Simulation summary

tetragonal La2CuS4 (space group No. 139) by DFT-PBEsol → average volume per atom 21.0 Å^3/atom; vs expt.: La2CuS4 (P21/c): volume 21.90 Å³/atom (diffraction)
hexagonal diamond silicon (space group No. 194), +3.6% (0001) biaxial strain, out-of-plane dimension fixed by hybrid DFT (HSE06) → calculated lowest direct band-gap energy E_dir 1.120 eV; vs expt.: unstrained Si (diamond, Fd-3m): smallest direct gap 3.4 eV (approximate)
rhombohedral VIn3O6 (space group No. 146) by PBE+U → max. atomic spin moment ms 1.859 μB
orthorhombic Ga2S2Se (space group No. 44), +2.4% isotropic strain within the (100) plane by PET-MAD-S 1.6 (machine-learned potential) → average volume per atom 23.9 Å^3/atom